Task: estimate the DFT (PBE) result for a (11-20)-oriented surface of rhombohedral Ga5PAs4 in R3m (thickness t = 4.0 Å).
Answer: electron affinity 3.70 eV

Q: What does DFT (PBE) give for a (110)-oriented surface of aluminium antimonide (AlSb) (thickness t = 17.6 Å)?
A: The electron affinity is 4.11 eV.
Measurements on the (110) surface of AlSb (F-43m) find an electron affinity of 3.6 eV (single crystal, (110) face, 300 K).

Q: What does PBE+D3(BJ) give for a free-standing 2D crystal of rhombohedral CdGeBr6 in R3 (2-layer-thick film)?
A: The electron affinity is 5.51 eV.

Q: What does HSE06@PBE give for a free-standing 2D crystal of Ga6Te3SeS2 (remark: doubtful)?
A: The electron affinity is 3.81 eV.

Task: estimate the DFT (PBEsol) result for a (11-20) surface slab of MgZnSe2 (thickness ≈ 8 Å, indexed as {110} in the underlying cubic cell).
Answer: electron affinity 3.72 eV

Task: estimate the PBE+D3(BJ) result for a free-standing 2D crystal of monoclinic HfZrSe4 in C2/m (1-layer).
Answer: electron affinity 5.10 eV

Task: estimate the DFT-LDA result for the (11-20) surface of GaAlP2 in P3m1 (11.7 Å film).
Answer: electron affinity 4.28 eV

Task: estimate the r2SCAN meta-GGA result for a (11-20)-oriented surface of rhombohedral diindium trisulfide (In2S3) in R-3 (thickness t = 9.7 Å).
Answer: electron affinity 5.17 eV

Q: What does DFT (PBEsol) give for a (11-20)-oriented surface of trigonal InGa2Sb2Bi in P3m1 (thickness t = 4.5 Å)?
A: The electron affinity is 3.83 eV.

Q: What does DFT (PBEsol) give for a (001)-oriented surface of monoclinic hafnium titanate (HfTiO4) in P21 (thickness t = 15.1 Å)?
A: The electron affinity is 1.85 eV.

Task: estimate the DFT (PBEsol) result for a (010)-oriented surface of monoclinic GeSi3C in Cm (thickness t = 3.5 Å).
Answer: electron affinity 4.33 eV

Task: estimate the HSE06 hybrid DFT result for a (100)-oriented surface of orthorhombic PbSnSTe in Pmmn (thickness t = 8.7 Å).
Answer: electron affinity 3.50 eV

Q: What does DFT (PBE) give for a (010) film of HfZrO4 (about 7 Å thick ({100} on the underlying tetragonal axes))?
A: The electron affinity is 2.25 eV.

Q: What does DFT (PBE) give for a (010)-oriented surface of monoclinic GaAl4P4As in Cm (thickness t = 3.9 Å)?
A: The electron affinity is 3.73 eV.

Task: estimate the DFT-LDA result for the (100) surface of Sc2InAl2N5 in C2/m (13.2 Å film).
Answer: electron affinity 3.92 eV

Q: What does DFT (PBE) give for a (010)-oriented surface of monoclinic Sc3InN4 in C2/m (thickness t = 6.5 Å)?
A: The electron affinity is 3.21 eV.

Q: What does DFT (PBEsol) give for the (10-10) surface of Li3N in P6/mmm (12.5 Å film)?
A: The electron affinity is 1.90 eV.

Task: estimate the HSE06@PBE result for a (001)-oriented surface of rutile tin(IV) oxide in P42/mnm (thickness t = 6.4 Å).
Answer: electron affinity 5.92 eV
Experiment gives SnO2 (P42/mnm) an electron affinity of 4.45 eV.

Q: What does HSE06@PBE give for a (11-20)-oriented surface of trigonal GaAlN2 in P3m1 (thickness t = 4.8 Å)?
A: The electron affinity is 3.59 eV.

Q: What does DFT (PBEsol) give for the (001) surface of SrZrO3 in Pnma (11.5 Å film)?
A: The electron affinity is 2.07 eV.

Q: What does PBE+D3(BJ) give for a sheet of ZrSe2 in P63/mmc (3 layers)?
A: The electron affinity is 5.66 eV.
In the lab, ZrSe2 (P-3m1) shows an electron affinity of 5.02 eV ((001) face, photoemission threshold minus known band gap).

Task: estimate the DFT (PBE) result for the (10-11) surface of CaZn2As2 in P-3m1 (12.9 Å film).
Answer: electron affinity 3.87 eV

Q: What does r2SCAN+rVV10 give for a free-standing 2D crystal of monoclinic Ni2Cl3Br in C2/m (2-layer-thick film)?
A: The electron affinity is 5.03 eV.

Q: What does DFT (PBEsol) give for a neutral Te-site vacancy (V_Te) (site 1 of 6) in a sheet of Bi3SbTe6 (20-atom supercell)?
A: The electron affinity is 4.35 eV.

Q: What does HSE06@PBE give for the (001) surface of rock-salt PbSe in Fm-3m (12.2 Å film)?
A: The electron affinity is 3.38 eV.
Experiment gives PbSe (Fm-3m) an electron affinity of 4.2 eV.

Task: estimate the HSE06 hybrid DFT result for a (110)-oriented surface of rock-salt calcium monotelluride (thickness t = 11.1 Å).
Answer: electron affinity 2.54 eV
As measured, CaTe (Fm-3m) has an electron affinity of 3.53 eV (temperature dependence of conductivity and thermionic emission).

Task: estimate the DFT-LDA result for a (001)-oriented surface of orthorhombic cesium aluminum bromide (CsAlBr4) in Pnma (thickness t = 10.3 Å).
Answer: electron affinity 3.10 eV

Q: What does DFT (PBEsol) give for the (100) surface of BaPbSn2O6 in I-42m (8.8 Å film)?
A: The electron affinity is 4.82 eV.

Q: What does r2SCAN+D3(BJ) give for a sheet of BiTeI in P3m1 (3 layers) (remark: doubtful)?
A: The electron affinity is 5.14 eV.

Q: What does DFT (PBE) give for a (11-20)-oriented surface of rhombohedral GaAl4As3Sb2 in R3m (thickness t = 8.4 Å)?
A: The electron affinity is 4.11 eV.

Task: estimate the HSE06@PBE result for the (001) surface of alpha-cristobalite SiO2 in P41212 (7.0 Å film).
Answer: electron affinity 3.97 eV
Experimentally, SiO2 (phase not stated) has an electron affinity of 0.9 eV.

Q: What does DFT (PBEsol) give for a (100)-oriented surface of matlockite (PbFCl) (thickness t = 4.1 Å)?
A: The electron affinity is 3.32 eV.